DFT results

At the MACE-MPA-0 (machine-learned potential) level, Ru2CoNiAl4 (P4mm) shows an elastic constant C44 of 112.2 GPa, a Poisson's ratio (Hill average) of 0.257, a longitudinal speed of sound in a polycrystal of 6.834 km/s, a transverse speed of sound in a polycrystal of 3.911 km/s and an elastic Debye temperature of 553.7 K.
At the PET-OMat-S (machine-learned potential) level, AuNiPd2 (P3m1) shows an elastic constant C44 of 39.88 GPa, a Poisson's ratio (Hill average) of 0.379, a longitudinal speed of sound in a polycrystal of 4.091 km/s, a transverse speed of sound in a polycrystal of 1.804 km/s and an elastic Debye temperature of 245.8 K.
At the MACE-MPA-0 (machine-learned potential) level, Nb$_{2}$CrB$_{6}$ (P6/mmm) shows an elastic constant C44 of 208.2 GPa, a Poisson's ratio (Hill average) of 0.202, a longitudinal speed of sound in a polycrystal of 9.235 km/s, a transverse speed of sound in a polycrystal of 5.641 km/s and an elastic Debye temperature of 895.4 K.
At the PET-OMAD-S (machine-learned potential) level, ZrCd$_{2}$Sb (I$\bar{4}$m2) (lattice fixed to that of ZrZn$_{2}$Sb) shows an elastic constant C44 of 81.39 GPa and a Poisson's ratio (Hill average) of 0.319.
At the PET-OMat-S (machine-learned potential) level, the cerium copper phosphide CeCu2P2 (I4/mmm, #139) shows an elastic constant C44 of 38.23 GPa, a Poisson's ratio (Hill average) of 0.314, a longitudinal speed of sound in a polycrystal of 4.798 km/s, a transverse speed of sound in a polycrystal of 2.500 km/s and an elastic Debye temperature of 330.2 K.
At the MACE-MPA-0 (machine-learned potential) level, In$_{3}$GaSb$_{4}$ (R$\bar{3}$m) shows an elastic constant C44 of 32.27 GPa, a Poisson's ratio (Hill average) of 0.328, a longitudinal speed of sound in a polycrystal of 3.221 km/s, a transverse speed of sound in a polycrystal of 1.629 km/s and an elastic Debye temperature of 180.3 K.
At the PET-MAD-S 1.6 (machine-learned potential) level, ZrPd (P4/nmm) (lattice fixed to that of NbPd) shows an elastic constant C44 of 81.31 GPa and a Poisson's ratio (Hill average) of 0.372.
According to PET-OMAD-S (machine-learned potential), Nb$_{3}$Ta$_{2}$Mo$_{2}$ (R$\bar{3}$m) (lattice fixed to that of Nb$_{3}$Ru$_{2}$Mo$_{2}$) has an elastic constant C44 of 74.79 GPa, a Poisson's ratio (Hill average) of 0.382, a longitudinal speed of sound in a polycrystal of 5.145 km/s, a transverse speed of sound in a polycrystal of 2.245 km/s and an elastic Debye temperature of 302.1 K.
According to DFT-PBEsol, gamma′-tetracobalt nitride has an elastic constant C44 of 88.49 GPa, a largest spin moment on one atom of 1.899 μB, a Poisson's ratio (Hill average) of 0.308, a longitudinal speed of sound in a polycrystal of 6.916 km/s, a transverse speed of sound in a polycrystal of 3.644 km/s and an elastic Debye temperature of 565.4 K. When Co4N (Pm-3m) is measured, the ordered moment is 1.75 μB (film, for Co, 17 K, polarised neutron reflectivity at 0.5 T).
At the PET-OMat-S (machine-learned potential) level, MnPdS$_{2}$ (R$\bar{3}$m) shows an elastic constant C44 of 24.06 GPa, a Poisson's ratio (Hill average) of 0.314, a longitudinal speed of sound in a polycrystal of 5.062 km/s, a transverse speed of sound in a polycrystal of 2.638 km/s and an elastic Debye temperature of 345.1 K.
According to PET-OMat-S (machine-learned potential), MgCu3S3Te (P3m1) has an elastic constant C44 of 8.64 GPa, a Poisson's ratio (Hill average) of 0.410, a longitudinal speed of sound in a polycrystal of 4.281 km/s, a transverse speed of sound in a polycrystal of 1.674 km/s and an elastic Debye temperature of 205.5 K.
According to PET-OMat-S (machine-learned potential), Rb$_{5}$LiSbAs (R3m) has an elastic constant C44 of 2.60 GPa, a Poisson's ratio (Hill average) of 0.314, a longitudinal speed of sound in a polycrystal of 2.379 km/s, a transverse speed of sound in a polycrystal of 1.239 km/s and an elastic Debye temperature of 119.9 K.
At the MACE-MPA-0 (machine-learned potential) level, TiMoN$_{2}$ (P$\bar{3}$m1) shows an elastic constant C44 of 136.7 GPa, a Poisson's ratio (Hill average) of 0.302, a longitudinal speed of sound in a polycrystal of 8.978 km/s, a transverse speed of sound in a polycrystal of 4.785 km/s and an elastic Debye temperature of 740.8 K.
At the EAM (force field) level, CoPd$_{3}$Ni$_{4}$ (I4/mmm) shows an elastic constant C44 of 80.33 GPa, a Poisson's ratio (Hill average) of 0.348, a longitudinal speed of sound in a polycrystal of 4.714 km/s, a transverse speed of sound in a polycrystal of 2.274 km/s and an elastic Debye temperature of 326.7 K.
According to MACE-MPA-0 (machine-learned potential), Ti2Co4GeAl (P4/mmm) has an elastic constant C44 of 91.71 GPa, a Poisson's ratio (Hill average) of 0.335, a longitudinal speed of sound in a polycrystal of 6.173 km/s, a transverse speed of sound in a polycrystal of 3.072 km/s and an elastic Debye temperature of 444.4 K.
At the PET-OMAD-S (machine-learned potential) level, Sn$_{2}$Zn$_{2}$SeTe$_{3}$ (R$\bar{3}$m) shows an elastic constant C44 of 28.32 GPa, a Poisson's ratio (Hill average) of 0.332, a longitudinal speed of sound in a polycrystal of 3.446 km/s, a transverse speed of sound in a polycrystal of 1.728 km/s and an elastic Debye temperature of 196.9 K.
At the PET-OMAD-S (machine-learned potential) level, Ga$_{4}$Al$_{3}$N$_{2}$As$_{5}$ (R3m) shows an elastic constant C44 of 33.87 GPa, a Poisson's ratio (Hill average) of 0.345, a Vickers hardness (empirical estimate) of 4.212 GPa, a longitudinal speed of sound in a polycrystal of 4.982 km/s, a transverse speed of sound in a polycrystal of 2.424 km/s and an elastic Debye temperature of 303.6 K.
According to PET-OMat-S (machine-learned potential), Mg$_{2}$Ge$_{2}$S$_{3}$Se (R$\bar{3}$m) has an elastic constant C44 of 50.51 GPa, a Poisson's ratio (Hill average) of 0.239, a longitudinal speed of sound in a polycrystal of 5.565 km/s, a transverse speed of sound in a polycrystal of 3.260 km/s and an elastic Debye temperature of 398.0 K.
According to MACE-MPA-0 (machine-learned potential), Co$_{3}$AlS$_{4}$ (I$\bar{4}$2m) has an elastic constant C44 of 22.51 GPa, a Poisson's ratio (Hill average) of 0.368, a longitudinal speed of sound in a polycrystal of 4.744 km/s, a transverse speed of sound in a polycrystal of 2.165 km/s and an elastic Debye temperature of 285.1 K.
At the PET-OMAD-S (machine-learned potential) level, Cs4CdIn2Cl12 (R-3m) shows an elastic constant C44 of 7.20 GPa, a Poisson's ratio (Hill average) of 0.271, a longitudinal speed of sound in a polycrystal of 2.770 km/s, a transverse speed of sound in a polycrystal of 1.552 km/s and an elastic Debye temperature of 166.9 K.
According to PET-OMat-S (machine-learned potential), ScWN$_{3}$ (R3c) (remark: doubtful: the cell is unstable against strain in DFT) has an elastic constant C44 of 34.38 GPa, a Poisson's ratio (Hill average) of 0.373, a longitudinal speed of sound in a polycrystal of 5.851 km/s, a transverse speed of sound in a polycrystal of 2.632 km/s and an elastic Debye temperature of 389.3 K.
According to PET-MAD-S 1.6 (machine-learned potential), V$_{4}$GaSi (P4/mmm) has an elastic constant C44 of 94.50 GPa and a Poisson's ratio (Hill average) of 0.310.
According to GAM, Cs$_{2}$SiH$_{6}$ (Fm$\bar{3}$m) has an elastic constant C44 of 7.81 GPa, a Poisson's ratio (Hill average) of 0.287, a longitudinal speed of sound in a polycrystal of 2.969 km/s, a transverse speed of sound in a polycrystal of 1.623 km/s and an elastic Debye temperature of 204.6 K.
According to vdW-DF3-opt2, ZnN (F$\bar{4}$3m) has an elastic constant C44 of 44.66 GPa and a Poisson's ratio (Hill average) of 0.426.
At the DFT-PBEsol level, Ca6Fe2O (Fm-3m) shows an elastic constant C44 of 23.38 GPa, a largest spin moment on one atom of 2.887 μB, a Poisson's ratio (Hill average) of 0.313, a longitudinal speed of sound in a polycrystal of 4.414 km/s, a transverse speed of sound in a polycrystal of 2.304 km/s and an elastic Debye temperature of 262.6 K.
According to PET-OMat-S+D3(BJ) (machine-learned potential), Be$_{4}$ZnSe$_{5}$ (I$\bar{4}$m2) has an elastic constant C44 of 59.33 GPa, a Poisson's ratio (Hill average) of 0.243, a longitudinal speed of sound in a polycrystal of 5.500 km/s, a transverse speed of sound in a polycrystal of 3.204 km/s and an elastic Debye temperature of 405.4 K.
According to SevenNet-l3i5 (machine-learned potential), Zr4Ti4CdAg3 (I4mm) has an elastic constant C44 of 39.80 GPa, a Poisson's ratio (Hill average) of 0.375, a longitudinal speed of sound in a polycrystal of 4.508 km/s, a transverse speed of sound in a polycrystal of 2.018 km/s and an elastic Debye temperature of 251.2 K.
According to PET-MAD-S 1.6 (machine-learned potential), RbNa$_{2}$P (R3m) has an elastic constant C44 of 4.60 GPa, a Poisson's ratio (Hill average) of 0.229, a longitudinal speed of sound in a polycrystal of 3.744 km/s, a transverse speed of sound in a polycrystal of 2.220 km/s and an elastic Debye temperature of 228.8 K.
At the MACE-MPA-0 (machine-learned potential) level, AgGaGeSe$_{4}$ (I$\bar{4}$) shows an elastic constant C44 of 22.68 GPa, a Poisson's ratio (Hill average) of 0.282, a longitudinal speed of sound in a polycrystal of 3.155 km/s, a transverse speed of sound in a polycrystal of 1.738 km/s and an elastic Debye temperature of 194.0 K.
According to DFT-r2SCAN, MgZrCo2 (Fm-3m) has an elastic constant C44 of 86.55 GPa, a Poisson's ratio (Hill average) of 0.258, a longitudinal speed of sound in a polycrystal of 6.139 km/s, a transverse speed of sound in a polycrystal of 3.506 km/s and an elastic Debye temperature of 477.4 K.
At the SevenNet-l3i5 (machine-learned potential) level, Mn$_{6}$N (P$\bar{3}$1m) shows an elastic constant C44 of 63.03 GPa, a Poisson's ratio (Hill average) of 0.238, a longitudinal speed of sound in a polycrystal of 5.160 km/s, a transverse speed of sound in a polycrystal of 3.027 km/s and an elastic Debye temperature of 456.3 K.
At the MACE-MPA-0 (machine-learned potential) level, URuSn$_{5}$ (P4/mmm) shows an elastic constant C44 of 28.28 GPa, a Poisson's ratio (Hill average) of 0.338, a longitudinal speed of sound in a polycrystal of 3.717 km/s, a transverse speed of sound in a polycrystal of 1.837 km/s and an elastic Debye temperature of 214.8 K.